Calculated properties

Within rev-vdW-DF2, trigonal Pt3SSe5 (space group P3m1) (under uniaxial strain of -0.5% in the [11-20] direction) is found to have an average volume per atom of 20.9 A^3/atom.

HAlO2 (space group Pa-3) was studied in PET-OMat-S+D3(BJ) (machine-learned potential), where its average volume per atom equals 6.8 A^3/atom. When HAlO2 (Pnma) is measured, the volume is 7.37 Å³/atom (diffraction).